Calculated properties

r²SCAN gives CoB (space group Pnma, #62) an average volume per atom of 8 A^3/atom. In experiments on it, the volume is 7.86 Å³/atom (diffraction).
r2SCAN+rVV10 predicts that Ag$_{5}$AlS$_{4}$ (space group Cc, #9) has a calculated minimum direct band gap of 0.93 eV.